First-principles data

## CuAs2O4 (P42/mbc)
rev-vdW-DF2, Reuss's bound, as under hydrostatic pressure results
bulk modulus: 28 GPa

## CsCl-type LaAg
r2SCAN0 results
bulk modulus: 56 GPa
experiment: bulk modulus 48.9 GPa (270 K, from measured elastic constants)

## rhombohedral Ca2N (R-3m, rhombohedral)
rev-vdW-DF2 results
bulk modulus: 37 GPa
experiment: bulk modulus 48.9 GPa (powder, synchrotron XRD in a diamond anvil cell without pressure medium)

## cubanite (CuFe2S3)
r2SCAN, Reuss's bound at 300 K results
bulk modulus: 68 GPa
experiment: bulk modulus 55.3 GPa (orthorhombic cubanite, single crystal, 300 K, single-crystal X-ray compression)

## scheelite CaWO4
revPBE results
bulk modulus: 63 GPa
experiment: bulk modulus 78 GPa

## dwornikite (NiSO4·H2O)
PET-OMat, Reuss's bound at 300 K, on a structure that the potential relaxed and DFT didn't results
bulk modulus: 54 GPa
experiment: bulk modulus 60 GPa (monoclinic kieserite type (alpha), high-pressure crystallography)

## tetragonal BaFeSi4O10 (P4/ncc, tetragonal)
MS2 results
bulk modulus: 87 GPa
experiment: bulk modulus 62 GPa (gillespite I (tetragonal), single crystal, isothermal, static compression)

## rhombohedral Sb2Te3 (R-3m, rhombohedral)
r2SCAN, Reuss's bound, as under hydrostatic pressure results
bulk modulus: 12 GPa
experiment: bulk modulus 40 GPa (equation of state with B' = 4.0)

## hexagonal ReB4 (P6_3/mmc, hexagonal)
vdW-DF-cx results
bulk modulus: 314 GPa

## hexagonal Cs2W3O9(TeO3) (P6_3, hexagonal)
PBE+U, Reuss's bound, as under hydrostatic pressure results
bulk modulus: 34 GPa

## layered perovskite Sr2RuO4
DFT (PBE) results
bulk modulus: 136 GPa

## cubic RbBH4 (F-43m), on the r2SCAN structure
RPA results
bulk modulus: 16 GPa
experiment: RbBH4 (Fm-3m): bulk modulus 14.5 GPa

## gamma TiAl
DFT (r2SCAN) results
bulk modulus: 114 GPa
experiment: TiAl (γ, P4/mmm): bulk modulus 110 GPa (298 K)

## smithsonite (ZnCO3) (R-3c)
PBE+D3, Reuss's bound, as under hydrostatic pressure results
bulk modulus: 119 GPa
experiment: bulk modulus 124 GPa

## PbHfO3 (Pbam)
PBE0 results
bulk modulus: 129 GPa
experiment: bulk modulus 142 GPa (orthorhombic perovskite)

## MAX-phase Cr2AlC
optB88-vdW results
bulk modulus: 174 GPa
experiment: bulk modulus 138 GPa (polycrystal, ultrasonic speeds of sound)

## B2 YMg (Pm-3m, cubic)
r2SCANh results
bulk modulus: 45 GPa
experiment: bulk modulus 42 GPa (Voigt average from measured stiffnesses)

## orthorhombic CaZn2 (Imma, orthorhombic)
r2SCAN, Reuss's bound at 300 K results
bulk modulus: 46 GPa

## monoclinic B4C (Cm, monoclinic)
vdW-DF3-opt2 results
bulk modulus: 241 GPa
experiment: B4C (R-3m): bulk modulus 247 GPa

## Ti2AlC MAX phase (P6_3/mmc, hexagonal)
HSEsol results
bulk modulus: 158 GPa
experiment: bulk modulus 139.6 GPa (polycrystal, 298 K, resonant ultrasound spectroscopy)

## tetragonal CeRu2Si2 (I4/mmm, tetragonal)
optB88-vdW results
bulk modulus: 144 GPa

## B1 LiBr
BEEF-vdW results
bulk modulus: 27 GPa
experiment: bulk modulus 23.52 GPa (NaCl structure, ultrasonic)

## half-Heusler HfCoSb (F-43m)
optB86b-vdW results
bulk modulus: 150 GPa

## monoclinic LiN3 (C2/m, monoclinic)
r2SCAN+D3, Reuss's bound, as under hydrostatic pressure results
bulk modulus: 37 GPa
experiment: bulk modulus 19.1 GPa (equation of state)